{"compound": "Ba2AuIn3", "space_group": "Cm, no. 8", "system": "+3% biaxial strain in the (001) plane", "method": "DFT-r2SCAN", "D(E) averaged from about 0.2 eV below to about 0.2 eV above EF [states/eV per atom]": 0.655, "strain energy [meV/atom]": 11.18, "mean biaxial stress (tension positive) [GPa]": 1.842}
{"compound": "NbTaV", "space_group": "Imma, no. 74", "system": "+4.5% shear strain between [100] and [001]", "method": "DFT (LDA)", "D(E) averaged from about 0.2 eV below to about 0.2 eV above EF [states/eV per atom]": 1.297}
{"compound": "Zr2CoSi2", "space_group": "C2/m, no. 12", "system": "+1.6% uniaxial strain along [010]", "method": "MS-PBEl", "D(E) averaged from about 0.2 eV below to about 0.2 eV above EF [states/eV per atom]": 0.684}
{"compound": "TiRuCN", "space_group": "R-3m", "method": "AM05", "D(E) averaged from about 0.2 eV below to about 0.2 eV above EF [states/eV per atom]": 0.756}
{"compound": "Sc4SiSe3", "space_group": "I4/mmm, no. 139", "method": "DFT-r2SCAN", "D(E) averaged from about 0.2 eV below to about 0.2 eV above EF [states/eV per atom]": 0.408}
{"compound": "TiW2TaSi4", "space_group": "Pmm2, no. 25", "method": "DFT-HSE06", "remark": "doubtful", "D(E) averaged from about 0.2 eV below to about 0.2 eV above EF [states/eV per atom]": 0.379}
{"compound": "Hf2ZrCN2", "space_group": "P3m1, no. 156", "system": "+1.5% uniaxial strain along [11-20]", "method": "DFT-r2SCAN", "D(E) averaged from about 0.2 eV below to about 0.2 eV above EF [states/eV per atom]": 0.259, "strain energy [meV/atom]": 3.529, "uniaxial stress σ (positive in tension) [GPa]": 6.221}
{"compound": "V2CP2", "space_group": "C2/m, no. 12", "method": "DFT (LDA)", "D(E) averaged from about 0.2 eV below to about 0.2 eV above EF [states/eV per atom]": 0.406}
{"compound": "CoNiRu4", "space_group": "P4/mmm", "method": "DFT-r2SCAN", "D(E) averaged from about 0.2 eV below to about 0.2 eV above EF [states/eV per atom]": 1.130}
{"compound": "LaMgAuAg", "space_group": "R3m, no. 160", "method": "DFT-PBEsol", "D(E) averaged from about 0.2 eV below to about 0.2 eV above EF [states/eV per atom]": 0.676, "Fermi-surface average of vF [10⁵ m/s]": 5.010, "isotropic shear modulus μ (Hill approximation) [GPa]": 26.18, "E_Hill [GPa]": 69.57, "C11 [GPa]": 113.8, "C12 [GPa]": 55.93}
{"compound": "La2Ir2Ni", "space_group": "Immm", "method": "DFT-HSE06", "D(E) averaged from about 0.2 eV below to about 0.2 eV above EF [states/eV per atom]": 0.369, "isotropic shear modulus μ (Hill approximation) [GPa]": 26.23, "E_Hill [GPa]": 73.30, "Poisson's ratio (Hill)": 0.397, "polycrystalline longitudinal elastic wave velocity vl [km s⁻¹]": 3.656, "transverse acoustic velocity vT in polycrystalline form [km s⁻¹]": 1.511}
{"compound": "Ta2Ru3", "space_group": "I4/mmm, no. 139", "method": "DFT-r2SCAN", "D(E) averaged from about 0.2 eV below to about 0.2 eV above EF [states/eV per atom]": 0.633, "directionally averaged bare plasma frequency [eV]": 2.454, "bare in-plane plasma frequency ωp,ab [eV]": 2.777, "Drude ħω_p (c-axis component) [eV]": 1.627, "ρ × λ (directional average) [10⁻¹⁶ Ω m²]": 21.29, "ρ0λ within the basal plane [10⁻¹⁶ Ω m²]": 16.71}
{"compound": "Ir (iridium)", "system": "+1.6% uniaxial strain along [110], other dimensions held", "method": "DFT (LDA)", "D(E) averaged from about 0.2 eV below to about 0.2 eV above EF [states/eV per atom]": 0.947, "Fermi-surface average of vF [10⁵ m/s]": 7.680, "directionally averaged bare plasma frequency [eV]": 10.49, "ρ × λ (directional average) [10⁻¹⁶ Ω m²]": 3.723, "strain energy [meV/atom]": 7.760, "uniaxial stress σ (positive in tension) [GPa]": 11.08, "expt.": "Ir (Fm-3m): product of resistivity and mean free path 3.8 10⁻¹⁶ Ω m² (film, 295 K, by Fuchs' model, Fuchs-Sondheimer fit of resistivity against thickness)"}
{"compound": "MgPd2Ag", "space_group": "Fm-3m, no. 225", "method": "DFT (LDA)", "D(E) averaged from about 0.2 eV below to about 0.2 eV above EF [states/eV per atom]": 0.189, "Fermi-surface average of vF [10⁵ m/s]": 9.680}
{"compound": "VGe", "space_group": "Cm, no. 8", "system": "at 3 GPa", "method": "DFT-PBEsol", "D(E) averaged from about 0.2 eV below to about 0.2 eV above EF [states/eV per atom]": 0.735}
{"compound": "Ti2Hf2CN3", "space_group": "Imm2, no. 44", "system": "on the lattice of Ti2Nb2CN3", "method": "HSE12+SOC", "D(E) averaged from about 0.2 eV below to about 0.2 eV above EF [states/eV per atom]": 0.227}
{"compound": "Mn3FeAl4", "space_group": "P4/mmm, no. 123", "method": "AM05", "D(E) averaged from about 0.2 eV below to about 0.2 eV above EF [states/eV per atom]": 0.797, "near-EF spin polarization [%]": -48.19, "highest spin moment of any atom [μ_B]": 2.018}
{"compound": "TiHf2B6", "space_group": "P6/mmm, no. 191", "method": "DFT-PBEsol", "D(E) averaged from about 0.2 eV below to about 0.2 eV above EF [states/eV per atom]": 0.099, "isotropic shear modulus μ (Hill approximation) [GPa]": 257.3, "E_Hill [GPa]": 582.6, "C11 [GPa]": 636.5, "C12 [GPa]": 66.49, "C13 [GPa]": 127.4}
{"compound": "Sr2PtAl", "space_group": "R3m, no. 160", "system": "-1% uniaxial strain along [11-20]", "method": "DFT-HSE06", "D(E) averaged from about 0.2 eV below to about 0.2 eV above EF [states/eV per atom]": 0.659, "Fermi-surface average of vF [10⁵ m/s]": 5.327, "strain energy [meV/atom]": 0.460, "uniaxial stress σ (positive in tension) [GPa]": -0.354}
{"compound": "CoPdNi2N", "space_group": "P4/mmm, no. 123", "method": "WC", "D(E) averaged from about 0.2 eV below to about 0.2 eV above EF [states/eV per atom]": 1.183, "near-EF spin polarization [%]": -65.84, "highest spin moment of any atom [μ_B]": 1.647}
{"compound": "CaHg", "space_group": "Cmcm, no. 63", "system": "on the lattice of CaZn", "method": "DFT-PBEsol", "D(E) averaged from about 0.2 eV below to about 0.2 eV above EF [states/eV per atom]": 0.756, "Fermi-surface average of vF [10⁵ m/s]": 4.447}
{"compound": "NbRuNiAl", "space_group": "F-43m, no. 216", "method": "HISS", "D(E) averaged from about 0.2 eV below to about 0.2 eV above EF [states/eV per atom]": 0.620, "Fermi-surface average of vF [10⁵ m/s]": 4.382, "C11 [GPa]": 160.0, "C12 [GPa]": 269.0, "C44 [GPa]": 110.3}
{"compound": "CrAu3", "space_group": "Pm-3m, no. 221", "method": "LDA+SOC", "D(E) averaged from about 0.2 eV below to about 0.2 eV above EF [states/eV per atom]": 0.515, "Fermi-surface average of vF [10⁵ m/s]": 3.789, "highest spin moment of any atom [μ_B]": 3.527}
{"compound": "TiPd2Cu", "space_group": "I4/mmm, no. 139", "system": "on the lattice of HfPd2Cu", "method": "DFT-HSE06", "D(E) averaged from about 0.2 eV below to about 0.2 eV above EF [states/eV per atom]": 0.427, "Fermi-surface average of vF [10⁵ m/s]": 4.770}